DFT results

Q: What does PBE+D3(BJ) give for Br substituting for I (site 1 of 2) in β-BiI (C2/m) (1 in 12)?
A: The unit-cell parameter a is 14.56 angstrom, the unit cell dimension b is 4.342 angstrom, the cell parameter along the c axis is 10.55 angstrom, the ⟨d_NN⟩ (dopant site, 2-fold coordination) is 2.943 angstrom and the relative change in volume per atom is -0.739 %.

Task: estimate the PBEsol result for tetragonal O₃W (P4/ncc, #130).
Answer: unit-cell parameter a 5.269 angstrom and cell parameter along the c axis 7.833 angstrom
In experiments on O3W (P4/ncc), a = 5.288, c = 7.863 Å (diffraction).